Computed values

A Hg atom occupying an Al lattice site in MgAu8Al2 (P-1, #2) (on 1 of 6 sublattice sites) was studied in r2SCAN meta-GGA, where its length of lattice vector a equals 4.063 angstrom, its length of lattice vector b equals 6.672 angstrom, its c lattice constant equals 7.674 angstrom, its ⟨d⟩ from the doped site to its 12 NNs equals 2.971 angstrom and its volume change per atom equals 1.644 %.
Within r2SCAN meta-GGA, an As atom occupying an O lattice site (site 1 of 4) in SrAl4O7 (strontium dialuminate) (C2/c, #15) (on 1 of 28 sublattice sites) is found to have a length of lattice vector a of 13.42 angstrom, a length of lattice vector b of 9.167 angstrom, a c lattice constant of 5.508 angstrom, a ⟨d⟩ from the doped site to its 2 NNs of 2.292 angstrom and a volume change per atom of 4.029 %.
Within DFT (PBEsol), P substituting for Se (3-fold site) in Ti4MnSe8 (R-3m) (1 in 16) is found to have a length of lattice vector a of 7.000 angstrom, a c lattice constant of 18.67 angstrom, a ⟨d⟩ from the doped site to its 3 NNs of 2.399 angstrom and a volume change per atom of -0.435 %.
Within r2SCAN meta-GGA, an In atom occupying a Sb lattice site in LaRhNiSnSb (Cmme, #67) (on 1 of 6 sublattice sites) is found to have a length of lattice vector a of 6.274 angstrom, a length of lattice vector b of 6.282 angstrom, a c lattice constant of 10.52 angstrom, a ⟨d⟩ from the doped site to its 5 NNs of 2.667 angstrom and a volume change per atom of 0.338 %.
Within DFT (PBEsol), a Ru atom occupying a Co lattice site in EuCo2P2 (I4/mmm, #139) (on 1 of 10 sublattice sites) is found to have a length of lattice vector a of 3.817 angstrom, a c lattice constant of 9.751 angstrom, a ⟨d⟩ from the doped site to its 4 NNs of 2.293 angstrom and a volume change per atom of 1.523 %.
A N atom occupying an O lattice site (site 1 of 4) in LiYbW2O8 (P2/c, #13) (on 1 of 32 sublattice sites) was studied in DFT (PBEsol), where its length of lattice vector a equals 4.968 angstrom, its length of lattice vector b equals 5.867 angstrom, its c lattice constant equals 10.87 angstrom, its ⟨d⟩ from the doped site to its 4 NNs equals 2.153 angstrom and its volume change per atom equals 0.043 %.
InGa6As4Sb3 (P1, #1) was studied in r2SCAN meta-GGA, where its length of lattice vector a equals 4.191 angstrom, its length of lattice vector b equals 7.273 angstrom and its c lattice constant equals 12.54 angstrom.
wurtzite-derived Mg2PN3 was studied in HSE06 hybrid DFT, where its length of lattice vector a equals 9.701 angstrom, its length of lattice vector b equals 5.641 angstrom and its c lattice constant equals 4.693 angstrom. In the lab, it shows a = 9.759, b = 5.635, c = 4.743 Å (diffraction, on the paper's own axes).